{"compound": "C8H7BrO3", "space_group": "P21/c", "method": "r²SCAN+rVV10", "bromine 4p occupation number per atom": 5.0, "DOS-weighted average of E − E_VBM over occupied Br 4p states [eV]": -2.49}
{"compound": "LaCrAl5", "space_group": "P4/mmm", "method": "DFT-r2SCAN", "highest spin moment in any atom-centred sphere [μ_B]": 2.92}
{"compound": "TlCu2(SeO3)2", "space_group": "P-1", "method": "DFT-HSE06", "calculated E_gap [eV]": 0.28}
{"compound": "AgAl", "space_group": "Pmmn", "lab value": "AgAl (R-3m): volume 17.18 Å³/atom (diffraction)", "method": "DFT-r2SCAN", "mean atomic volume [A^3/atom]": 16.3}
{"compound": "Li4Cr3Sn2V3O16", "space_group": "P1", "method": "r²SCAN+U", "average Bader volume per Li atom [Å³]": 2.9, "average Bader volume per Cr atom [Å³]": 7.7, "average Bader volume per Sn atom [Å³]": 10.2, "average Bader volume per V atom [Å³]": 7.2, "average Bader volume per O atom [Å³]": 13.1}
{"compound": "LiSrLaTi3O9", "space_group": "P3m1", "method": "DFT-r2SCAN", "E_above_hull [meV per atom]": 54, "cohesive energy (E_coh) [eV atom⁻¹]": 6.47, "density [g/cm^3]": 4.89}
{"compound": "Ca3AuSn2", "space_group": "P4/mmm", "method": "DFT-r2SCAN", "C_abs/V of a small sphere in water (400–700 nm) [μm²/μm³]": 31, "C_abs/V of a small sphere in water (700–1350 nm) [μm²/μm³]": 3.3}
{"compound": "Sr4Th3UN8", "space_group": "R-3m", "method": "DFT-r2SCAN", "EFG tensor eigenvalue Vzz for Th [×10²¹ V/m²]": 46.9, "thorium electric field gradient (EFG) asymmetry parameter": 0.19, "magnitude of e²qQ/h at the Th site [MHz]": 3528, "highest Th NQR frequency [MHz]": 1050}